DFT results

NaSr₃Pd (No. 107) | r2SCAN+SOC | density of states within about 0.2 eV of the Fermi level 0.782 states/eV per atom
Sc2C (P-3m1), at 8 GPa | AM05 | reflectance at 589 nm 39.52 % | refractive index at 589 nm 2.511 | extinction coefficient at 589 nm 2.068 | refractive index at 193 nm 1.784 | extinction coefficient at 193 nm 1.825
NiPt2 (Cmmm) | EAM (force field) | volume 13.5 Å³ per atom
Sr₅S₄Se (No. 12) | MACE-MPA-0 (machine-learned potential) | bulk modulus 46 GPa
Co₃Ni₃Cu (No. 8) | PBEsol | net magnetic moment 0.97 μB per atom
L12 Pd3Sn (Pm-3m), -1.5% biaxial strain in the (111) plane | HSE06 | theoretical band gap 0.00 eV
La₂Ni₄RhB₄ (No. 69) | PBEsol | density of states within about 0.4 eV of the Fermi level 0.572 states/eV per atom
FeSi-type ruthenium monosilicide, uniaxially strained by +0.8% along [110] | PBEsol | energy relative to the unstrained cell 0.763 meV/atom | uniaxial stress, positive in tension 2.367 GPa
Y₄Cu₂ZnGa (No. 166) | r2SCAN | formation energy -0.39 eV per atom
CsBrF6 (R-3m) | PBEsol (remark: doubtful) | lattice constant c 15.71 Å
C₁₆H₈N₂ (No. 2) | PET-OMat-S+D3(BJ) (machine-learned potential) | volume 10.0 Å³ per atom [expt.: volume 10.38 Å³/atom (103 K, diffraction)]
Y₄Ag₃Zn (No. 123) | mTASK | density of states within about 0.2 eV of the Fermi level 0.521 states/eV per atom